Calculated properties

Q: What does DFT-PBEsol give for ZrCuHg2 [F-43m] (+1% biaxial strain in the (001) plane)?
A: The average volume per atom is 18.2 A^3/atom.
In the lab, unstrained ZrCuHg2 (F-43m) shows a volume of 21.07 Å³/atom (diffraction).

Task: estimate the DFT-PBEsol result for Ni3Cu3Sn2 [Amm2] (+1.2% biaxial strain in the (001) plane).
Answer: average volume per atom 13.2 A^3/atom

Q: What does DFT-PBE give for cubic HfNbC2 [Fd-3m, cubic]?
A: The average volume per atom is 11.8 A^3/atom.

Q: What does SevenNet-0 (machine-learned potential) give for BaLuO2I [Cmcm]?
A: The average volume per atom is 25.6 A^3/atom.